Computed values

PBE gives MgZn<sub>3</sub>O<sub>4</sub> [I-42m, tetragonal] (-1.5% equibiaxial strain in (100)) a volume of 12 Å³ per atom. GW (G0W0 from PBE) gives ScGaN<sub>2</sub> [R-3m, rhombohedral] a computed smallest direct gap of 4.052 eV. PBE gives SrHfO3 [R3m] a volume of 14 Å³ per atom. SevenNet-0 (machine-learned potential) predicts that TaV<sub>2</sub>MoSe<sub>6</sub> [R3, rhombohedral] (+2.25% equibiaxial strain in (0001)) has a volume of 21 Å³ per atom. PW91 gives SnCd<sub>2</sub>Se<sub>2</sub>Te [P3m1, trigonal] (under 4.5 GPa pressure) a density of states within about 0.2 eV of the Fermi level of 0.149 states/eV per atom. PBEsol predicts that huebnerite manganese tungsten oxide has a lattice constant a of 4.747 Å, a lattice constant b of 5.721 Å, a lattice constant c of 4.977 Å, a density of 7.441 g/cm³, a mean distance to the nearest neighbour of 1.889 Å and a β of the conventional cell of 91.15 °. Experimentally, MnWO4 (P2/c) has a = 4.83, b = 5.76, c = 4.994 Å (X-ray diffraction, on the paper's own axes) and a density of 7.1 g/cm³ (huebnerite). r2SCAN predicts that Ba2LaSbO6 [C2/m] (remark: doubtful: it includes the strain energy of another functional's geometry) has an energy of formation of -2.9 eV per atom. HSE06@PBE predicts that α-tungstia [P4/nmm, tetragonal] (-1% equibiaxial strain in (001)) has a computed smallest direct gap of 2.235 eV. When unstrained WO3 (P21/c) is measured, the smallest direct gap is 3.5 eV (direct optical gap, photoelectrochemical). PBEsol gives TiSiC<sub>2</sub> [R3m, rhombohedral] a static permittivity of 20. SevenNet-l3i5 (machine-learned potential) gives TaSi<sub>2</sub>C<sub>3</sub> [P3m1, trigonal] a volume of 12 Å³ per atom. PBEsol gives rock-salt magnesium monoxide a Poisson's ratio (Hill average) of 0.187, a longitudinal speed of sound in a polycrystal of 9.608 km/s, a transverse speed of sound in a polycrystal of 5.963 km/s and an elastic Debye temperature of 929.8 K. As measured, it has a Poisson's ratio of 0.18 (rock salt, 293 K), a longitudinal speed of sound of 9.661 km/s (periclase, polycrystal, 298 K, ultrasonic interferometry), a transverse speed of sound of 5.9974 km/s and a Debye temperature of 936 K (periclase, 298 K, from elastic constants, from room-temperature elastic moduli). PBEsol predicts that FeBC [P6<sub>3</sub>mc, hexagonal] has a net moment of 0.9 μB per atom.